Computed values

ZrIr7N16 (P1) by r2SCAN meta-GGA => shear modulus 157 GPa, Young's modulus of elasticity 407 GPa
V3B2 (P4/mbm), no spin by r2SCAN meta-GGA => E_form -0.80 eV/atom [experiment: V3B2 (P4/mbm): formation enthalpy = -303.76 kJ/mol, or -0.62965 eV/atom (298 K)]
Ni4YP2 (P4_2/mnm, tetragonal) by r2SCAN meta-GGA => E_form -0.86 eV/atom
Ti4C3N (Pm-3m, cubic) by OFR2 => magnetic moment 0.00 μB per atom
chalcopyrite silver aluminum selenide by an optimally tuned hybrid (PBE-based) => optimally tuned αSR 35.4 %, Wannier spread Ω of the orbital used for tuning 2.34 Å²
V4Ta11 (P4_2/mnm, tetragonal) by r2SCAN meta-GGA => crystal density 14.24 g cm⁻³, E_hull (compound itself excluded from the hull) 40 meV atom⁻¹, E_coh 7.10 eV/atom, total DOS at the Fermi energy 0.79 per eV per atom
La3Ni2Sn3 (Cmcm) by DFT (PBEsol) => volume 24.1 A^3/atom
indium germanate (P2_1/c, monoclinic) by r2SCAN+rVV10 => volume 12.8 A^3/atom [experiment: In2Ge2O7 (C2/m): volume = 12.54 Å³/atom (diffraction)]
Y2OsC2 (Pnma), (011) surface by r2SCAN+rVV10 => surface energy 1.94 J m⁻²
AlIn7Bi8O24 (P1, triclinic) by r2SCANh => volume 13.9 A^3/atom
Ir7NiCo24Sc16(110) slab (C2/m, monoclinic) by r2SCAN meta-GGA => surface energy 2.21 J m⁻²
HfGe2F8(201) slab (C2/m, monoclinic) by r2SCAN+rVV10 => surface energy 0.16 J m⁻²